Crystal	Space group	System	measured	Theory	Remark	Result
Sn2AsF	Pmn21	-	-	optB88-vdW	-	volume 26.9 Å³/atom
Al	Fm-3m	-	shear modulus 25 GPa (approximate), Young's modulus 70 GPa (fcc), C11 106.43 GPa (fcc, single crystal, 300 K, adiabatic), C12 61 GPa (fcc, single crystal)	PBE	-	density of states within about 0.2 eV of the Fermi level 0.387 states/eV per atom; mean Fermi velocity 14.97 10⁵ m/s; shear modulus (Hill average) 32.94 GPa; Young's modulus (Hill average) 86.75 GPa; elastic constant C11 116.3 GPa; elastic constant C12 60.25 GPa
ordered YSc0.5In0.25Ga0.25N2	Cm	-3.6% biaxial strain in (001), no Poisson relaxation	-	r2SCAN	-	electron effective mass 0.31 m_e
CrMoN2	Pmm2	ε_biax = -1% in the (001) plane	-	PBEsol	-	volume 8.8 Å³/atom
SZn	F-43m	in the ZnSe lattice	unstrained SZn (F-43m): highest zone-centre phonon 277.5 cm⁻¹ (16 K, Raman scattering)	Stillinger-Weber (force field)	without LO-TO splitting	highest zone-center phonon 413 cm-1
MgZn2Te3	Imm2	+2% biaxial strain in the (001) plane	-	mBJ	-	hole mass (harmonic mean over directions) 0.387 m_e
zinc-blende AlP	F-43m	-	microindentation hardness 5.5 GPa, Debye temperature 687 K (300 K)	r2SCAN	-	Poisson's ratio (Hill average) 0.260; Vickers hardness (empirical estimate) 7.854 GPa; longitudinal speed of sound in a polycrystal 8.261 km/s; transverse speed of sound in a polycrystal 4.706 km/s; elastic Debye temperature 569.1 K
ordered Cd0.25Zn0.75S	Pm	ε_biax = -1.6% in the (100) plane	-	PBEsol	without LO-TO splitting	highest zone-center phonon 350 cm-1